Simulation summary

formula & space group & method & bulk modulus K [GPa] & measured \\
\hline
tetragonal EuIrGe$_{3}$ & I4mm & r2SCAN+D3 & 107 & bulk modulus 101.4 GPa (powder, synchrotron XRD in neon) \\
hexagonal close-packed ruthenium & - & r2SCAN+D3 & 351 & bulk modulus 320.8 GPa (298 K, isothermal) \\
α-titanium & - & HSE06 hybrid DFT & 127 & bulk modulus 105 GPa (polycrystal, 298 K) \\
chalcopyrite-type zinc germanium phosphide & - & PBEsol, Reuss's bound at 300 K, on the crystal relaxed again in that & 81 & bulk modulus 79 GPa (energy-dispersive x-ray diffraction in a diamond anvil cell) \\